Calculated properties

PET-OMat-S+D3(BJ) (machine-learned potential) gives C₆H₂Cl₂O₄ in P2₁/c an average volume per atom of 12.3 Å^3/atom. Measurements on C6H2Cl2O4 (P21/c) find a volume of 12.31 Å³/atom (100 K, diffraction). MACE-MPA-0 (machine-learned potential) predicts that ZrMn2 in Fd-3m has an average volume per atom of 14.7 Å^3/atom.